crystal; symmetry; system; experiment; functional; remark; result
Zr₄CoPd (211) surface; P4/mcc; no spin; -; r2SCAN; -; work function Φ 3.90 eV
AgCu₂AsTe₄; I4̄2m; -; -; r2SCAN; -; calculated energy band gap 0.00 eV
LiMn(CO₃)₂; P1̄; -; -; r2SCAN+rVV10; -; "modulus of rigidity 50 GPa; E 125 GPa"
defect chalcopyrite cadmium gallium telluride; I4̄; -; volume 31.32 Å³/atom (diffraction); r2SCAN+rVV10; -; cell volume per atom 32.0 Å3/atom
Na₃Sn; I4/mmm; -; -; r2SCAN; -; cell volume per atom 27.6 Å3/atom
Hg₇Cd₈AuTe₈Se₈; P1; -; -; r2SCAN+rVV10; -; B0 48 GPa
SrZn2Sb2; P-3m1; -; -; r2SCAN; -; "degree of elongation of the equilibrium particle shape 1; flatness of the minimum-surface-energy crystal shape 1.103; relative area of the most exposed facet family in the Wulff construction 80 %; average surface energy of the equilibrium crystal shape 0.33 J m-2; 5 nm particle formation energy -0.528 eV atom⁻¹; Wulff crystal sphericity 0.84"
RbInTe2; I4/mcm; -; -; HSE06+D3; -; cell volume per atom 33.7 Å3/atom
Cd₄Se₃S; Pmn2₁; Vac_{Cd}× center; -; r2SCAN+rVV10; -; ΔM_tot per vacancy 0.00 μ_B
Ag₃Cd (001) surface; P4/mmm; slab: large; -; r2SCAN; -; "E_ads of H₂O (r2SCAN) -0.27 eV; E_ads of NH₃ (r2SCAN) -0.38 eV; r2SCAN adsorption energy difference (H₂O minus NH₃) 0.11 eV"
DyNbO4; C2/c; -; band gap 4.9 eV (monoclinic fergusonite, powder, 300 K, diffuse reflectance); HSE06; 4f levels left out; calculated energy band gap 5.24 eV
Cr₄₇C₄₈P; P6̄2m; no spin; -; r2SCAN; -; cell volume per atom 8.2 Å3/atom